DFT results

1. nitratine (nitrate of soda) (R-3c, No. 167), shear strain of +2.25% between the [0001] and [11-20] directions: LDA elastic strain energy 0.409 meV per atom, shear stress σ_s 0.460 GPa
2. Sr3Co3Cu5Cd4 (P63mc): PBE V/N 19.8 Å3/atom
3. rocksalt yttrium monoselenide, pressurized to 1 GPa: SCAN V/N 23.5 Å3/atom; vs experimental value: YSe (Fm-3m) at ambient pressure: volume = 23.19 Å³/atom (diffraction)
4. α-tin(II) oxide, (001) biaxial strain, ε = -1.6%: PBE+D3(BJ) (001) out-of-plane strain 0.949 %